DFT results

Task: estimate the PBE0@PBE result for GeZrSi2O8 (I-4m2, No. 119).
Answer: computed Eg 3.96 eV

Q: What does DFT (LDA) give for Nb4FeSi (P4/mcc)?
A: The E_f is -0.36 eV per atom.

Q: What does PET-OMAD-S (machine-learned potential) give for B3NPAs (P3m1)?
A: The shear modulus (VRH average) is 113.0 GPa, the Young's modulus (Voigt–Reuss–Hill average) is 279.6 GPa, the C11 is 290.4 GPa, the C12 is 129.5 GPa, the C13 is 75.25 GPa and the C33 is 466.7 GPa.

Q: What does DFT-PBEsol give for ordered Hf0.5Zr0.5O2 (P-4m2, No. 115) (+0.5% (001) biaxial strain)?
A: The lattice parameter a is 3.587 Å, the unit-cell edge length c is 5.144 Å, the theoretical density is 8.373 g cm⁻³, the average nearest-neighbor distance is 2.072 Å, the shortest bond length from Hf to its first coordination sphere is 2.066 Å and the longest Hf–neighbour distance in the first coordination sphere is 2.066 Å.

Q: What does DFT-PBE give for TiZrSrBaO6 (Pmm2, No. 25) (+0.75% uniaxial deformation along [001])?
A: The strain energy Es is 0.247 meV/atom and the σ (uniaxial, tension positive) is 0.939 GPa.

Task: estimate the SevenNet-0+D3(BJ) (machine-learned potential) result for AlGaIn2O6 (R3, No. 146).
Answer: E_f -2.07 eV per atom

Q: What does optB88-vdW give for ZnGeN2 (P-6m2)?
A: The density of states within about 0.2 eV of the Fermi energy is 0.378 states/eV per atom and the mean Fermi velocity ⟨vF⟩ is 3.393 10⁵ m/s.

Q: What does DFT-PBEsol give for iron platinum (Pm-3m, No. 221) (remark: not the ground state)?
A: The net magnetization is 1.71 μB per atom.
As measured, FePt (P4/mmm) has a net moment of 1.7 μB/atom.

Q: What does vdW-DF-cx give for ordered Mg0.4Cd0.6O (I-4m2, No. 119) (with the lattice vectors of Mg2Zn3O5)?
A: The computed direct band gap is 0.520 eV.

Q: What does rev-vdW-DF2 give for MoHfS4 (P-6m2, No. 187)?
A: The C44 is 9.10 GPa and the Poisson's ratio (Hill) is 0.294.

Q: What does DFT-PBEsol give for MnFe (Pm-3m, No. 221)?
A: The density of states within about 0.2 eV of the Fermi energy is 1.111 states/eV per atom, the mean Fermi velocity ⟨vF⟩ is 3.211 10⁵ m/s, the DOS spin polarization near EF is 46.02 % and the largest atomic spin magnetic moment is 1.786 μB.

Task: estimate the DFT-PBEsol result for AlBAsSb (R3m, No. 160).
Answer: CBM effective mass 0.32 m_e

Task: estimate the MACE-MPA-0 (machine-learned potential) result for Fe4CoPtNi4 (Pm) (+3% biaxial strain in the (001) plane).
Answer: strain energy Es 22.28 meV/atom and average in-plane stress (tensile positive) 9.224 GPa

Task: estimate the GFN1-xTB (tight binding) result for Ti6HfC7 (R-3m, No. 166) (-3% (0001) biaxial strain).
Answer: strain energy Es 29.47 meV/atom and average in-plane stress (tensile positive) -16.53 GPa

Q: What does DFT-PBEsol give for Zr2HfO6 (Immm, No. 71) (pressure: 4 GPa)?
A: The lattice parameter a is 3.554 Å, the unit-cell edge length b is 5.027 Å, the unit-cell edge length c is 10.66 Å, the theoretical density is 7.966 g cm⁻³ and the average nearest-neighbor distance is 2.169 Å.

Q: What does DFT-HSE06 give for a sheet of ScAsSe2Te (remark: doubtful)?
A: The electron affinity is 4.24 eV.

Q: What does DFT-PBEsol give for a sheet of FeRuCSe?
A: The net magnetization is 0.32 μB per atom.

Q: What does DFT (LDA) give for MgSnN2 (P3m1) (remark: doubtful)?
A: The lowest ω_opt(Γ) (< 0 if imaginary) is 135.2 cm⁻¹.

Q: What does PET-OMat-S (machine-learned potential) give for Sr3Mg3N4 (P2/m) (on the lattice of Ca3Mg3N4)?
A: The shear modulus (VRH average) is 37.40 GPa, the Young's modulus (Voigt–Reuss–Hill average) is 100.9 GPa, the Poisson's ratio (Hill) is 0.349, the longitudinal sound velocity vl (polycrystalline) is 6.326 km/s, the transverse sound velocity vt of the polycrystalline aggregate is 3.050 km/s and the ΘD (elastic) is 403.6 K.

Q: What does DFT-PBEsol give for ordered In0.25Ga0.75N (P-4m2, No. 115) (-1.2% (001) biaxial strain)?
A: The lowest ω_opt(Γ) (< 0 if imaginary) is 105.0 cm⁻¹.

Q: What does DFT-PBEsol give for strontium magnesium tungstate (P4/mcc, No. 124) (remark: doubtful)?
A: The CBM effective mass is 1.36 m_e.

Task: estimate the DFT-HSE06 result for a sheet of GeBi2Te4.
Answer: computed Eg 0.70 eV

Q: What does PBE0@PBE give for ordered Hf0.25Zr0.75O2 (P-4m2, No. 115) (sheared by +6.75% between the [001] and [110] axes)?
A: The computed direct band gap is 6.942 eV.

Task: estimate the DFT-r2SCAN result for Nb2ZrHfO8 (P2, No. 3).
Answer: V/N 12.1 Å³/atom